Benchmark for BaV4O9 (P2/c)

Volume. Calculations give 12.02 Å³/atom with r²SCAN+U, 11.94 Å³/atom with r²SCANh and 12.12 Å³/atom with hybrid DFT (HSE06). Experiment gives 11.66 Å³/atom (100 K, diffraction), 11.75 Å³/atom (293 K, diffraction), 11.73 Å³/atom (250 K, diffraction) and 11.71 Å³/atom (200 K, diffraction).